Computed values

compound, symmetry, case, experiment, method, remark, result
alpha-molybdic oxide, "Pnma, orthorhombic", "2D slab, 2 layers", -, r2SCAN+rVV10, -, mean distance to the nearest neighbour 1.759 Å; height between the outermost atoms 13.20 Å; mean spacing of the layers 6.944 Å
HfTiN2, P4/nmm, "(100) surface, 9.4 Å film", -, PBE, -, work function 3.5 eV
tetragonal Li2NaKSe2, "P4mm, tetragonal", "Na_K^0, 24-atom cell", -, PBE, -, mean outward shift of the defect site's first shell of neighbours -0.044 Å; largest shift of a host atom 0.080 Å
wurtzite gallium(III) phosphide, "P63mc, hexagonal", "(11-20)-oriented surface, 7.7 Å film", GaP (F-43m): ionisation energy 5.86 eV, PBEsol, -, ionization potential 5.5 eV
Fe2Co5, C2/m, -, -, EAM (force field), -, volume 11 Å³ per atom
WTiMoS6, P3m1, "As substituting for S (site 5 of 6), 16.7% As", -, r2SCAN+D3(BJ), -, lattice constant a 3.236 Å; lattice constant c 17.92 Å; mean distance from the doped site to its 3 nearest neighbours 2.554 Å; change in volume per atom -0.485 %
α-bismuth trioxide, "P21/c, monoclinic", "(010)-oriented surface, 8.1 Å film", -, PBEsol, -, electron affinity 2.8 eV
monoclinic Bi3SbSe2Te4, "Cm, monoclinic", "(010)-oriented surface, 8.6 Å film", -, PBEsol, -, computed band gap 0.5 eV
akimotoite (magnesium metasilicate), "R-3, rhombohedral", "(0001)-oriented surface, 4.6 Å film", -, revTPSS, -, electron affinity 1.0 eV
Ga3As2Sb, P3m1, "(11-20) surface, 6.3 Å film", -, AM05, doubtful: it includes the strain energy of another functional's geometry, surface energy 0.6 J/m²
orthorhombic Sn2S3Se, "Pmc21, orthorhombic", "2D slab, 2 layers", -, PBE+D3(BJ), -, mean distance to the nearest neighbour 2.607 Å; height between the outermost atoms 9.011 Å; mean spacing of the layers 5.901 Å
orthorhombic W2GeSi3, "Amm2, orthorhombic", "(010)-oriented surface, 9.2 Å film", -, MS2, -, work function 4.4 eV
orthorhombic Al3In3P2As4, "C222, orthorhombic", -, -, MACE-MPA-0 (machine-learned potential), -, energy of formation -0.4 eV per atom
aluminum antimonide (AlSb), -, "Al_Sb^0 in a sheet, 36-atom cell, Al-rich", -, PBEsol, doubtful: a reported test of magnetic order or of stability may not show what is said of it, defect formation energy 0.5 eV
trigonal Cd2MgSeTe2, "P3m1, trigonal", -, -, PBE, -, elastic Debye temperature 176.0 K
MoNi3, Pmmn, -, -, PBE, -, density of states within about 0.2 eV of the Fermi level 0.751 states/eV per atom
tetragonal ZnSrNF, "P4/nmm, tetragonal", "(100)-oriented surface, 7.3 Å film", -, r²SCAN, -, ionization potential 4.6 eV
AuSn2, Fm-3m, -, -, PBE, -, density of states within about 0.2 eV of the Fermi level 0.510 states/eV per atom; mean Fermi velocity 9.892 10⁵ m/s
Sn4S3Se, Pm, "sheet, 2 layers", "SnS0.75Se0.25 (alloy, orthorhombic, Pnma): smallest direct gap 1.2 eV (film, UV-Vis transmission)", HSE06@PBE, -, computed band gap 1.1 eV
trigonal cuprous phosphide (Cu3P), "P-3c1, trigonal", "Cu_P^0, 24-atom cell", -, PBE, -, mean outward shift of the defect site's first shell of neighbours 0.033 Å; largest shift of a host atom 0.518 Å
InGa2AlP4, Amm2, -, -, PW91, -, mean electron mass 0.20 electron masses
YInGeSiO7, P1, -, -, PBE, -, energy of mixing from Y2GeSiO7 and In2GeSiO7 in the Cm structure 2.517 meV/atom
monoclinic BiSbTe3, "P21/m, monoclinic", "2D slab, 2 layers", -, PBE+D3(BJ), -, ionization potential 4.8 eV
RuCoSi2, P21, "(100) surface, 13.8 Å film", -, PBE, -, net moment 0.1 μB per atom